Li2O [Pnma], at 8 GPa; DFT-r2SCAN; atomic volume 7.0 Å^3/atom [observed: Li2O (Fm-3m) at ambient pressure: volume = 8.22 Å³/atom (diffraction)]
rhombohedral Mg3Al2O6 [#160]; DFT-PBEsol; atomic volume 10.5 Å^3/atom
Si2SO3 [C2], C2 order with 54% unlike pairs; DFT-r2SCAN; atomic volume 16.6 Å^3/atom
MoRu [R-3m]; WC; atomic volume 14.5 Å^3/atom
trigonal Sn2ZrS3Te3 [#156]; rev-vdW-DF2; atomic volume 27.0 Å^3/atom
hexagonal Fe4PtNi [#191], under biaxial strain of -2% in the (0001) plane; DFT-PBEsol; atomic volume 11.1 Å^3/atom
orthorhombic AuCu2GaS4 [#40]; DFT-PBEsol; atomic volume 18.7 Å^3/atom
SnHg3Se4 [I-42m], +1% uniaxial strain along [100]; DFT-HSE06; atomic volume 31.7 Å^3/atom
tetragonal V3PdCu [#107]; DFT-r2SCAN; atomic volume 13.2 Å^3/atom
tetragonal Ta2Cr [#139], uniaxially strained by +0.5% along [110]; MACE-MPA-0 (machine-learned potential); atomic volume 16.0 Å^3/atom
trirutile CuTa2O6, uniaxially strained by -1.5% along [110]; PET-OMat-S (machine-learned potential); atomic volume 11.7 Å^3/atom
orthorhombic TiAgCoCu [#47]; DFT-PBEsol; atomic volume 13.3 Å^3/atom
monoclinic V9Nb2 [#12]; DFT-PBEsol; atomic volume 13.8 Å^3/atom
cubic La2Pd2O7 [#227]; PET-MAD-S 1.6 (machine-learned potential); atomic volume 13.2 Å^3/atom
tetragonal CaCdO2 [#123]; MACE-MPA-0 (machine-learned potential); atomic volume 13.8 Å^3/atom
Mn2Ga3 [P-3m1], -1.2% biaxial strain in the (0001) plane; DFT-PBEsol; atomic volume 14.0 Å^3/atom
monoclinic ZrSe3 [#11], uniaxially strained by -0.8% along [001]; GFN1-xTB (tight binding) (remark: doubtful: it relaxed to a cell whose proportions differ from the given one's by over 8%); atomic volume 21.9 Å^3/atom [observed: unstrained ZrSe3 (P21/m): volume = 23.89 Å³/atom (diffraction)]
tetragonal Mg4S2SeTe [#121]; PET-MAD-S 1.6 (machine-learned potential); atomic volume 26.1 Å^3/atom
rhombohedral Ga2Al5As4Bi3 [#160]; DFT-PBEsol; atomic volume 26.5 Å^3/atom
tetragonal K3GaF6 [#87]; DFT-HSE06; atomic volume 16.5 Å^3/atom [observed: K3GaF6 (Fm-3m): volume = 16.26 Å³/atom (diffraction)]
orthorhombic Ag2Se3 [#71]; DFT-PBEsol; atomic volume 21.8 Å^3/atom
Zr8V [I4/mmm]; MACE-MPA-0 (machine-learned potential); atomic volume 22.3 Å^3/atom
tetragonal Lu6Cu2ZnAg3 [#107]; DFT-PBEsol; atomic volume 20.3 Å^3/atom
monoclinic CrTa4NbC6 [#10]; DFT-PBEsol; atomic volume 10.6 Å^3/atom
orthorhombic Au9CuAg2 [#65], pressurized to 16 GPa; DFT-HSE06; atomic volume 15.6 Å^3/atom
hexagonal FeGaO3 [#194]; DFT-r2SCAN; atomic volume 10.5 Å^3/atom
rock-salt CdS [#225], pressurized to 2.5 GPa; DFT-r2SCAN; atomic volume 19.8 Å^3/atom [observed: CdS (F-43m) at ambient pressure: volume = 24.81 Å³/atom (diffraction)]
Ba3MoO6 [C2/m]; PET-MAD-S 1.6 (machine-learned potential); atomic volume 16.9 Å^3/atom
orthorhombic Pd3Al5 [#47]; EAM (force field) (remark: doubtful: it relaxed to a cell whose proportions differ from the given one's by over 8%); atomic volume 15.9 Å^3/atom
AlB2-type HfB2; TPSS; atomic volume 9.8 Å^3/atom [observed: volume = 9.90 Å³/atom (diffraction)]
rhombohedral CH6BF4N3 [#160]; HSE06+D3 (remark: doubtful: the pseudopotential, basis or grid may have caused an error); atomic volume 9.0 Å^3/atom [observed: volume = 9.73 Å³/atom (diffraction)]
rhombohedral Mg4CdS3Se2 [#160]; DFT-r2SCAN; atomic volume 19.2 Å^3/atom